Co₂Ir₂Sb₄TeSe₃ (P1, No. 1) by vdW-DF (remark: doubtful: it includes the strain energy of another functional's geometry) -> formation energy referenced to the R3 phases of Ir₄Sb₄TeSe₃ and Co₄Sb₄TeSe₃ 1.226 meV per atom
Hf3ZrCN3 (Pm-3m) by PBEsol -> V/N 11.7 A^3/atom
Mn₂SnS₄ (Cmmm, No. 65) by HSE06 -> calculated VBM–CBM gap 1.59 eV
Zr₄CuPdAs₆ (I4̄2m, No. 121) by HSE06 -> calculated VBM–CBM gap 0.00 eV
Ti₂TaGe (Fm3̄m, No. 225) by HSE06 -> electronic density of states near the Fermi level (within about 0.2 eV) 0.588 states/eV per atom, ⟨v_F⟩ 4.240 10⁵ m/s
TaAlAg₄ (F4̄3m, No. 216) by MACE-MPA-0 (machine-learned potential) (remark: without LO-TO splitting) -> maximum zone-center phonon frequency (no LO-TO splitting) 283 1/cm
Pd₆In₃Ti₂Ga (Cmmm, No. 65) by SOGGA11 -> electronic density of states near the Fermi level (within about 0.4 eV) 0.510 states/eV per atom
WAlO4 (Cmmm) by MACE-MPA-0 (machine-learned potential) (remark: doubtful: it relaxed to a cell whose proportions differ from the given one's by over 8%) -> lowest optical phonon frequency at Γ (imaginary shown as negative) 148.0 1/cm
LaRh₃Ga₂ (P6/mmm, No. 191) by PET-OMAD-S (machine-learned potential) -> V/N 17.1 A^3/atom
strontium gallate (SrGa₂O₄) (P2₁, No. 4) by HSE06 -> V/N 14.6 A^3/atom; vs experiment: SrGa2O4 (P21/c): volume 14.42 Å³/atom (diffraction)
Sr2IrH5 (I4mm), +3.6% uniaxial strain along [001], other dimensions held by r2SCAN (remark: without LO-TO splitting) -> maximum zone-center phonon frequency (no LO-TO splitting) 1987 1/cm
cobalt sulfarsenide (CoAsS) (Pmn2₁, No. 31), under +3.6% shear between [010] and [001] by r2SCAN -> lowest optical phonon frequency at Γ (imaginary shown as negative) 161.2 1/cm
V₂Ag₃Zn (P4/mmm, No. 123) by HSE06 (remark: not the ground state; doubtful) -> calculated VBM–CBM gap 0.00 eV
Tl₂HfZrS₄Cl₂ (Pm, No. 6) by r2SCAN+SOC -> formation energy per atom -1.53 eV/atom
Mg₂Hf₂Ti (I4/mmm, No. 139) by PBEsol -> lowest optical phonon frequency at Γ (imaginary shown as negative) 73.24 1/cm
LaCoGe₃ (I4mm, No. 107) by r2SCAN -> electronic density of states near the Fermi level (within about 0.2 eV) 0.355 states/eV per atom, isotropically averaged Drude plasma energy 3.510 eV, ab-plane unscreened plasma frequency 3.415 eV, bare c-axis plasma frequency ω_p,c 3.691 eV, direction-averaged resistivity scaling figure of merit (ρ_0λ) 20.77 10⁻¹⁶ Ω m², basal-plane ρλ 23.04 10⁻¹⁶ Ω m²
Mg₄VSbAs₆ (Cm, No. 8) by PBEsol -> lowest optical phonon frequency at Γ (imaginary shown as negative) 28.12 1/cm
HgAl₄As₄Se (R3m, No. 160), cell parameters taken from HgGa₄As₄Se by HSE06 -> mean nearest-neighbor separation 2.463 angstrom, mean bond length between the Al site and its 4 nearest neighbours 2.469 angstrom
K₃CuC₄N₄ (R3c, No. 161) by r2SCAN -> V/N 19.1 A^3/atom
Hf₂NiAl (Pmm2, No. 25) by PBEsol -> formation energy per atom -0.28 eV/atom
cadmium metastannate (CdSnO₃) (P2₁/m, No. 11), uniaxially strained by -2.25% along [010] by r2SCAN-L -> V/N 15.1 A^3/atom
wurtzite boron phosphide by MS2 -> calculated E_g (direct) 3.475 eV; vs experiment: BP (F-43m): smallest direct gap 4.25 eV (film, photo- and electroreflectance)
NiSi2 (Fm-3m) by LDA -> electronic density of states near the Fermi level (within about 0.2 eV) 0.295 states/eV per atom, ⟨v_F⟩ 6.740 10⁵ m/s
Ca₂Pd₃Si (R3̄m, No. 166), biaxial ε_∥ = +2%, (112̄0) plane by PET-OMat-S (machine-learned potential) -> V/N 19.0 A^3/atom